| compound | space group | case | theory | remark | result | experiment |
|---|---|---|---|---|---|---|
| h-BN | P63/mmc | - | rev-vdW-DF2 | - | lowest optical phonon at the zone centre (negative if imaginary) 36.11 cm⁻¹ | - |
| SiSn | No. 156 | - | r²SCAN | - | volume 27.2 Å³ per atom | - |
| ZrHf2C2Si | No. 156 | - | PET-OMat-S (machine-learned potential) | - | volume 14.9 Å³ per atom | - |
| WSSe | P-6m2 | P-6m2 order with 30% unlike pairs | PET-OMAD-S+D3(BJ) (machine-learned potential) | - | volume 17.6 Å³ per atom | - |
| GeSi3 | No. 31 | - | GGA-PBEsol | without LO-TO splitting | highest zone-center phonon 493 cm⁻¹ | Si0.75Ge0.25 (diamond-type random alloy, Fd-3m): highest zone-centre phonon 502 cm⁻¹ (film, 300 K, Raman scattering) |
| ScZn2Se3F | No. 187 | 4 GPa | rev-vdW-DF2 | - | volume 17.1 Å³ per atom | - |
| SnSiGe2 | No. 156 | under biaxial strain of -2% in the (0001) plane | PET-MAD-S 1.6 (machine-learned potential) | - | energy relative to the unstrained cell 8.929 meV/atom; mean in-plane stress, positive in tension -2.920 GPa | - |
| WAs2 (tungsten diarsenide) | No. 12 | - | r2SCAN+rVV10 | doubtful: it includes the strain energy of another functional's geometry | formation energy -0.09 eV per atom | - |